Simulation summary

When Nb$_{2}$Ni in #140 is calculated with DFT (r2SCAN), the cell volume per atom is 15.6 Å³ per atom.

We ran hybrid DFT (HSE06) on Y$_{3}$ZnAl$_{2}$ in #123 and found that its cell volume per atom is 23.2 Å³ per atom.

We ran BLYP+D3 on Cs$_{4}$H$_{4}$TeS$_{3}$ in #8 and found that its cell volume per atom is 30.9 Å³ per atom.

We ran SevenNet-0 (machine-learned potential) on Mg$_{2}$HgSSe$_{2}$ in #156 and found that its cell volume per atom is 26.9 Å³ per atom.

We ran MACE-MPA-0 (machine-learned potential) on ordered GeAs$_{0.25}$P$_{0.75}$ in #107 (at 3 GPa) and found that its cell volume per atom is 18.7 Å³ per atom.

When NbNi2Si2 in P4/mbm is calculated with PET-OMat-S (machine-learned potential), the cell volume per atom is 12.7 Å³ per atom.

When Mg$_{2}$Zn$_{2}$STe$_{3}$ in #25 is calculated with SevenNet-0 (machine-learned potential), the cell volume per atom is 29.0 Å³ per atom.

We ran vdW-DF3-opt1 on Cs$_{4}$Sr$_{4}$AsPBi$_{2}$ in #107 and found that its cell volume per atom is 42.8 Å³ per atom.

We ran PET-OMat-S (machine-learned potential) on SnGeSeTe in #160 (at 1 GPa) and found that its cell volume per atom is 27.5 Å³ per atom.

We ran hybrid DFT (HSE06) on AlInGaBAs$_{4}$ in #6 and found that its cell volume per atom is 21.6 Å³ per atom.

When Rb2AgInBr4 in P2/m is calculated with MACE-MPA-0 (machine-learned potential), the cell volume per atom is 38.2 Å³ per atom.

We ran GFN1-xTB (tight binding) on Ga$_{3}$Al$_{2}$BAs$_{6}$ in #156 (under biaxial strain of +0.8% in the (0001) plane) and found that its cell volume per atom is 21.6 Å³ per atom.

When BaSbO$_{3}$ in #148 is calculated with r²SCAN+rVV10, the cell volume per atom is 15.1 Å³ per atom.

We ran DFT (PBEsol) on NaCuC$_{2}$ in #123 (ε_[100] = -0.5%, uniaxial) and found that its cell volume per atom is 16.9 Å³ per atom.

We ran DFT (LDA) on Sb$_{3}$Se$_{2}$ in #166 (under biaxial strain of -3.6% in the (0001) plane) and found that its cell volume per atom is 25.9 Å³ per atom.

We ran DFT (PBEsol) on MgCdPt$_{2}$In$_{2}$ in #115 (under biaxial strain of +1% in the (001) plane) and found that its cell volume per atom is 21.2 Å³ per atom.

We ran DFT (PBEsol) on GaAl$_{4}$AsSb$_{4}$ in #160 (under biaxial strain of -1.5% in the (0001) plane) and found that its cell volume per atom is 27.3 Å³ per atom.

We ran Hartree-Fock on Cs$_{2}$KInCl$_{6}$ in #148 and found that its cell volume per atom is 36.8 Å³ per atom.

Experiment gives RbNaS (P4/nmm) a volume of 27.78 Å³/atom (diffraction). When RbNaS in P-6m2 is calculated with DFT (PBEsol), the cell volume per atom is 29.1 Å³ per atom.

Experiment gives VRu (Pm-3m) a volume of 13.50 Å³/atom (diffraction). We ran SevenNet-l3i5 (machine-learned potential) on B2 VRu in Pm-3m and found that its cell volume per atom is 13.7 Å³ per atom.

When PbAl$_{2}$S$_{4}$ in #97 is calculated with DFT (PBEsol), the cell volume per atom is 22.4 Å³ per atom.

We ran AM05 on CuInSiS$_{4}$ in #82 and found that its cell volume per atom is 21.6 Å³ per atom.

We ran DFT (PBEsol) on ReB$_{3}$ in #166 and found that its cell volume per atom is 9.0 Å³ per atom.

When Ba$_{2}$AlNbO$_{6}$ in #225 (at 6 GPa) is calculated with DFT (PBEsol), the cell volume per atom is 12.1 Å³ per atom.